| Compound | Symmetry | System | Functional | T_N from exchange constants fitted to spin-configuration energies [K] | expt. |
|---|---|---|---|---|---|
| KNiFeF₆ | P4mm, #99 | - | r²SCAN+U fit to orders, Monte Carlo | 280 | - |
| CoFeF₆ | P2₁/c, #14 | transition: Néel | r²SCAN+U fit to orders, Monte Carlo | 409 | - |
| Rb₃Mn₂Br₇ | I4/mmm, #139 | - | r²SCAN+U+rVV10 fit to orders, Monte Carlo | 51 | - |
| Mn₂O₃ | Pbcn, #60 | transition: Néel | r²SCAN+U fit to orders, Monte Carlo | 106 | Mn2O3 (α, Ia-3): Néel temperature = 80 K |
| Cs₂CoPdF₆ | P4/mmm, #123 | - | r²SCAN+U fit to orders, Monte Carlo | 382 | - |
| LiMn2F6 | P1 | - | r²SCAN+U fit to orders, Monte Carlo | 192 | - |
| KMn₂CuAs₂ | I4₁md, #109 | transition: Néel | r²SCAN fit to orders, Monte Carlo | 519 | - |
| Mn3Pd2F10 | P42/mnm | - | r²SCAN+U fit to orders, Monte Carlo | 189 | - |
| FeSbO₃ | R3m, #160 | - | r²SCAN+U fit to orders, Monte Carlo | 470 | - |
| CaIrO₄ | P2/c, #13 | transition: Néel | r²SCAN fit to orders, Monte Carlo | 370 | - |
| RbTlFe₂O₄ | R3̄, #148 | transition: Néel | r²SCAN+U fit to orders, Monte Carlo | 786 | - |
| CsFeO₂ | I4̄2d, #122 | - | r²SCAN+U fit to orders, Monte Carlo | 844 | - |
| tetragonal perovskite BiCoO₃ | - | - | r²SCAN+U fit to orders, Monte Carlo | 354 | Néel temperature = 470 K (tetragonal perovskite, neutron powder diffraction) |
| rhombohedral FeF3 | R-3c | transition: Néel | r²SCAN+U fit to orders, Monte Carlo | 376 | Néel temperature = 365 K (weak ferromagnet) |
| Ni₃MnO₄ | Pm3̄m, #221 | - | r²SCAN+U fit to orders, Monte Carlo | 273 | - |
| monoclinic Li₂MnO₃ | - | transition: Néel | r²SCAN+U fit to orders, Monte Carlo | 23 | Néel temperature = 36.5 K (roughly, by magnetisation, on a single crystal) |
| Li₂OsVO₆ | R3, #146 | transition: Néel | r²SCAN+U fit to orders, Monte Carlo | 259 | - |
| MnO | Cmc2₁, #36 | transition: Néel | r²SCAN+U fit to orders, Monte Carlo | 376 | MnO (Fm-3m): Néel temperature = 122 K (bulk) |
| Na₂RuTaO₆ | P2₁/c, #14 | transition: Néel | r²SCAN fit to orders, Monte Carlo | 201 | - |
| MnFeVO₅ | C2/c, #15 | transition: Néel | r²SCAN+U fit to orders, Monte Carlo | 147 | - |
| KVCl2F2 | P4/mbm | - | r²SCAN+U fit to orders, Monte Carlo | 8 | - |
| Mn2TlAsTe | I4mm | transition: Néel | r²SCAN+rVV10 fit to orders, Monte Carlo | 458 | - |
| NiTeO₄ | P2₁/c, #14 | transition: Néel | r²SCAN+U fit to orders, Monte Carlo | 48 | - |
| LiCoMnF₆ | P4₂nm, #102 | transition: Néel | r²SCAN+U fit to orders, Monte Carlo | 57 | - |